First-principles data

compound & space group & system & functional & remark & result & experiment \\
\hline
Cu$_2$Zr & I4/mmm & wavelength: 633, thickness: 10 & GGA-PBE & - & lowest of the three principal plasma energies 1.85 eV; lowest plasmon energy 12.59 eV; spectral width of the transparent region above the lowest plasmon frequency 0.00 eV; optical reflectivity at a wavelength of 633 nm 57 %; Q$_{LSP}$ (−ε′/ε″) at 633 nm 0.20; L* 78 & - \\
rocksalt SrS & Fm$\bar{3}$m & - & r2SCAN with independent particles and HSE06's gap, where absorption reaches 1 per μm & by direct transitions alone, 0.52 eV above the indirect gap & photon energy at which the absorption coefficient reaches 1 μm⁻¹ 3.99 eV & - \\
BeB$_2$N$_2$ & P3m1 & - & r2SCAN meta-GGA & - & enthalpy of formation -0.65 eV per atom & - \\
AlAcSrO$_4$ & I4mm & - & GGA-PBEsol & - & e$_{33}$,max 1.85 C/m2; maximum longitudinal piezoelectric coefficient d$_{33}$ 14.2 pC/N; largest g$_{33}$ over all crystal orientations 77.7 mV m/N; max. piezoelectric shear coefficient d$_{shear}$ 15.1 pC/N; hydrostatic charge constant (d$_h$) 3.5 pC/N; max. k_t² 9.3 % & - \\
BiMgSrSb & P4/nmm & - & r2SCAN meta-GGA & - & ω$_p$,mid/ω$_p$,max (principal values) 1 & - \\
PtP$_2$H$_2$ & P2$_1$/c & - & r2SCAN+rVV10 & - & net magnetization 0.00 μB per atom & - \\
ThOBr$_2$ & P6$_3$/mmc & - & HSE06 hybrid DFT & - & calculated band gap 4.18 eV & - \\
Re$_3$B & Cmcm & - & r2SCAN meta-GGA & - & average volume per atom 12.3 A^3/atom & volume = 12.21 Å³/atom (diffraction) \\
Sn$_2$Hg$_3$K$_2$F$_{12}$ & C2/m & gap: HSE06, wavelength: 589, thickness: 500 & r2SCAN with independent particles and HSE06's gap, where absorption reaches 1 per μm & by direct transitions alone, 0.13 eV above the indirect gap & photon energy at which the absorption coefficient reaches 1 μm⁻¹ 3.44 eV & - \\
AlGaF$_4$ & P2$_1$/m & - & r2SCAN+D4 & - & average volume per atom 13.3 A^3/atom & - \\
SbIO$_6$ & Pn$\bar{3}$ & - & r2SCAN+rVV10 & - & ρ 5.92 g cm⁻³; energy relative to competing phases 75 meV atom⁻¹; cohesive energy per atom 3.38 eV per atom & - \\
PdLaP & P6$_3$/mmc & - & r2SCAN meta-GGA & - & enthalpy of formation -1.44 eV per atom & - \\